{"compound": "full-Heusler AlNbFe2 (110)", "space_group": "Fm-3m, cubic", "system": "spin polarization neglected", "method": "r2SCAN", "surface formation energy [J/m2]": 3.02}
{"compound": "Ni6CrO8", "space_group": "Fm-3m", "system": "start: HSE06", "method": "DFT (HSE06)", "bandgap of the HSE06 calculation used as input to G0W0 [eV]": 2.08}
{"compound": "AlCo2LaO5", "space_group": "P4/n, tetragonal", "method": "r2SCAN+U", "maximum local moment m_max [μB]": 2.45, "saturation magnetization [T]": 0.00, "energetic preference for ferromagnetism over the lowest-lying alternative ordering [meV per magnetic atom]": -40}
{"compound": "Fe3(PO4)(OH)6·3H2O", "space_group": "R3m, rhombohedral", "system": "bands: r2scan", "method": "constrained RPA (on r2SCAN's bands without spin)", "Hubbard parameter U of the frontier d bands in the constrained random-phase approximation [eV]": 5.0, "intra-atomic exchange parameter J_cRPA for the frontier d states [eV]": 0.50, "cRPA U/W ratio of the frontier d bands": 1.15, "energy needed to transfer an electron from one ion to another, normalized by its orbitals' broadening from hopping": 3.45}
{"compound": "LiAlC2N4", "space_group": "Pbcn, orthorhombic", "method": "r2SCAN", "bulk modulus K [GPa]": 105}
{"compound": "Hf5Au4In3", "space_group": "P-43m", "method": "r2SCAN", "E_f [eV/atom]": -0.34}
{"compound": "L12 Sn3La", "method": "r2SCAN", "bulk modulus K [GPa]": 59, "experimental value": "bulk modulus = 51.5 GPa (295 K, from elastic constants of the neutron phonon dispersion)"}
{"compound": "Ni2LaNO5", "space_group": "P-1, triclinic", "method": "r2SCAN+U", "calculated min. direct gap [eV]": 0.92}